rhombohedral Co3Zn2Ge2 (cobalt zinc germanide) (space group R-3m, No. 166)
functional: DFT (r2SCAN)
volume: 12.6 Å³ per atom

orthorhombic Mn3Al2Ge (manganese aluminum germanide) (space group Cmmm, No. 65)
functional: DFT (r2SCAN)
nearest neighbours (Mn–Al): 2.66 Å
nearest neighbours (Mn–Ge): 2.67 Å

monoclinic Br2Ca3N2Sr (space group Pm, No. 6)
functional: DFT (r2SCAN)
calculated least direct gap: 2.58 eV

Fe13Si3 (space group Pm-3m)
functional: r2SCAN+SOC
orbital moments (spins along a, Si): 0.003 μB

tetragonal Ba2Ir4Sn3Sb (barium iridium tin antimonide) (space group P-4m2, No. 115)
functional: DFT (r2SCAN)
quadrupole coupling size (Sb): 172 MHz
highest NQR line (Sb): 51.5 MHz

orthorhombic LaCuO3 (lanthanum copper oxide) (space group Ama2, No. 40)
functional: DFT (r2SCAN)
bulk modulus: 126 GPa

monoclinic RuV5Te12 (ruthenium vanadium telluride) (space group C2/m, No. 12)
functional: r2SCAN+rVV10
net magnetic moment: 0.40 μB per atom

rhombohedral FSiSr (space group R-3m, No. 166)
functional: DFT (r2SCAN)
mean Bader charge (Sr): 1.55 e
mean Bader charge (Si): -0.67 e
mean Bader charge (F): -0.88 e

MnRhTaO6 (space group P42nm)
functional: r2SCAN+U
mean Bader charge (Mn): 2.05 e
mean Bader charge (Rh): 1.50 e
mean Bader charge (Ta): 3.02 e
mean Bader charge (O): -1.10 e

Rb3CeP2Se8 (space group P21/c)
functional: r2SCAN+rVV10
nearest neighbours (P–Se): 2.17 Å
nearest neighbours (Ce–Se): 3.01 Å
nearest neighbours (Rb–Se): 3.39 Å

rhombohedral Li3Sm3ZrSe8 (lithium samarium zirconium selenide) (space group R-3m, No. 166)
functional: r2SCAN+rVV10 shifted to the HSE06 gap
refractive index at 589 nm (across c): 3.04
refractive index at 589 nm (along c): 2.74

scheelite-type O4ScV
functional: DFT (r2SCAN)
volume: 10.4 Å³ per atom
experimental value: O4ScV (I41/amd): volume = 11.72 Å³/atom (diffraction)